Computed values

Within r²SCAN, the (010) facet of CaMn4O8 [P21/c, No. 14] (on: cation) is found to have an E_ads (H2O, metal/metalloid ion site) of -0.98 eV, an E_ads (NH3, metal/metalloid ion site) of -0.92 eV and a relative energy of adsorption ΔEad(H2O) − ΔEad(NH3) at a surface metal or metalloid ion of -0.05 eV. When MnNi4 (alloy, Fm-3m) is measured, the Young's modulus is 191 GPa (nanoindentation). MnNi4 [Cmmm] was studied in r²SCAN, where its modulus of elasticity in shear equals 100 GPa and its Young's modulus equals 256 GPa. As measured, NiWO4 (P2/c) has an ordered moment of 2.25 μB (single crystal, for Ni, single-crystal neutron diffraction). Within r2SCANh, wolframite NiWO4 is found to have a site magnetic moment (max.) of 1.70 μB, a Js of 0.00 T and a ferromagnetic stabilization energy relative to the lowest competing magnetic order of -10 meV per magnetic atom. When LaCrO3 (Pnma) is measured, the ordered moment is 2.8 μB (powder, for Cr, neutron diffraction). LaCrO3 [R-3c] was studied in r2SCAN+U, where its site magnetic moment (max.) equals 2.37 μB, its Js equals 0.00 T and its ferromagnetic stabilization energy relative to the lowest competing magnetic order equals -68 meV per magnetic atom. anti-Ruddlesden-Popper Sr4Sb2O [I4/mmm] was studied in r²SCAN, where its B0 equals 45 GPa. The (103) facet of ZrCoNi [Imma, No. 74] was studied in r²SCAN, where its surface energy per unit area equals 2.21 J m⁻². Ag8Ga7SbSe8S8 [P1, No. 1] was studied in r2SCANh, where its computed band gap with SOC equals 1.74 eV, its mass density equals 5.21 g/cm^3 and its signed distance to the hull of all other phases (positive above) equals 38 meV/atom. Within r²SCAN, Pd3Bi [Pmma] is found to have an E_form of -0.24 eV per atom. The (010) facet of Sc6Zr2N [C2/c, No. 15] was studied in r²SCAN (remark: on (010), with the saddle 0.94 eV below the gas), where its r2SCAN activation energy for H2O dissociation from the gas phase equals 0.00 eV. Within r²SCAN, the (110) facet of TaNi2 [I4/mmm, No. 139] (no spin) is found to have an E_vac − EF of 4.81 eV. Within r2SCAN+rVV10, Ag24TcP7Te32 [P1, No. 1] is found to have a volume of 28.9 Å3/atom. Within r2SCAN+U, Ba24TiV7O40 [I-4m2, No. 119] is found to have an E_form of -2.97 eV per atom.